Calculated properties

With PBE+U, we obtain for Rb2AuVF8 (space group Immm) a volume per atom of 18.4 Å³ per atom. With PBEsol, we obtain for W2AgPt (space group Pmm2) a volume per atom of 15.4 Å³ per atom. Calculations on CdZnSeTe (space group P3m1) with Stillinger-Weber (force field) yield a volume per atom of 28.1 Å³ per atom. Calculations on LaYAl2O6 (space group R32) (under uniaxial strain of -2.4% in the [0001] direction) with MACE-MPA-0+D3(BJ) (machine-learned potential) yield a volume per atom of 10.4 Å³ per atom. With MACE-MPA-0 (machine-learned potential), we obtain for Ni3Pt (space group Fm-3m) a volume per atom of 12.3 Å³ per atom. Calculations on MoNbN (space group P3m1) with PET-OMat-S (machine-learned potential) yield a volume per atom of 13.3 Å³ per atom. With MACE-MPA-0 (machine-learned potential), we obtain for ordered Ba0.5Sr0.5TiO3 (space group I4mm) a volume per atom of 12.9 Å³ per atom. With PET-OMat-S (machine-learned potential), we obtain for RuCoNi2Si8 (space group P2/m) (under 7.5 GPa) a volume per atom of 13.1 Å³ per atom. Measurements on GaN (P63mc) find a volume of 11.52 Å³/atom (diffraction). Calculations on gallium(III) nitride with LDA yield a volume per atom of 11.1 Å³ per atom. Experiment gives TaN (P6/mmm) a volume of 11.31 Å³/atom (diffraction). With LDA, we obtain for cubic tantalum mononitride a volume per atom of 10.3 Å³ per atom. With PBE, we obtain for Li2Cd2NAs (space group R3m) a volume per atom of 17.2 Å³ per atom. Calculations on Ba2SnZrO6 (space group P4/mmm) with SevenNet-l3i5 (machine-learned potential) yield a volume per atom of 15.0 Å³ per atom. In experiments on unstrained VO2 (P42/mnm), the volume is 9.77 Å³/atom (diffraction). Calculations on rutile vanadium dioxide (space group P42/mnm) (biaxially strained by +2.25% in the (110) plane) with PBEsol yield a volume per atom of 10.0 Å³ per atom. With PET-OMat-S (machine-learned potential), we obtain for Al3GaO6 (space group R3) (+1% biaxial strain in the (0001) plane) a volume per atom of 9.2 Å³ per atom. With PBE+D3(BJ), we obtain for Bi2Sr2MgCu2O8 (space group I4/mmm) (at 3 GPa) a volume per atom of 13.4 Å³ per atom. Calculations on ordered CdS0.25Se0.75 (space group Pmmm) with PBEsol yield a volume per atom of 21.6 Å³ per atom. Calculations on MgCoO2 (space group Pmn21) (biaxially strained by +1% in the (010) plane) with PET-OMat-S (machine-learned potential) yield a volume per atom of 12.4 Å³ per atom. Calculations on ScYN2 (space group P4/mmm) with PET-MAD-S 1.6 (machine-learned potential) yield a volume per atom of 13.1 Å³ per atom. Calculations on Mg2Cd2SeTe3 (space group Fmm2) with PET-OMAD-S+D3(BJ) (machine-learned potential) yield a volume per atom of 30.8 Å³ per atom. With PBE+D3(BJ), we obtain for ordered Ga0.5Al0.5P (space group R3m) a volume per atom of 20.3 Å³ per atom. Calculations on Mo6NiRh (space group Pm-3) (biaxially strained by -1% in the (110) plane) with PBE yield a volume per atom of 14.9 Å³ per atom. With LDA, we obtain for MnCoAgSn (space group F-43m) (under uniaxial strain of -0.8% in the [111] direction) a volume per atom of 14.5 Å³ per atom. In experiments on NiAl (Pm-3m) at ambient pressure, the volume is 11.96 Å³/atom (diffraction). With EAM (force field), we obtain for B2 nickel monoaluminide (under 5 GPa) a volume per atom of 11.0 Å³ per atom. Calculations on ordered Hf0.25Zr0.75O2 (space group C222) with r2SCAN yield a volume per atom of 14.3 Å³ per atom. Calculations on Sc5N4P (space group I4/m) (biaxially strained by +0.75% in the (001) plane) with PET-MAD-S 1.6 (machine-learned potential) yield a volume per atom of 12.9 Å³ per atom. Calculations on Ga4Al2P5As (space group Pmm2) (at 3 GPa) with MACE-MPA-0+D3(BJ) (machine-learned potential) yield a volume per atom of 20.0 Å³ per atom. Calculations on La3HgN (space group Pm-3m) (under 1 GPa) with PET-MAD-S 1.6 (machine-learned potential) yield a volume per atom of 25.5 Å³ per atom. Calculations on PbCdSe2 (space group P-6m2) with PBE+D3(BJ) yield a volume per atom of 33.6 Å³ per atom. Calculations on ordered AlIn0.5Ga0.5O3 (space group R3) (under 2 GPa) with PBEsol yield a volume per atom of 9.7 Å³ per atom. Experiment gives unstrained Se (P3121) a volume of 26.10 Å³/atom (diffraction). Calculations on selenium (space group P3121) (under uniaxial strain of +1.5% in the [0001] direction) with LDA yield a volume per atom of 23.6 Å³ per atom. Calculations on RuTiCN (space group P63mc) (under 6 GPa) with r2SCAN yield a volume per atom of 10.3 Å³ per atom. In the lab, unstrained Ba2LaNbO6 (C2/m) shows a volume of 15.61 Å³/atom (300 K, diffraction). Calculations on Ba2LaNbO6 (space group C2/m) (-1.5% uniaxial strain along [001]) with PET-OMAD-S (machine-learned potential) yield a volume per atom of 16.0 Å³ per atom.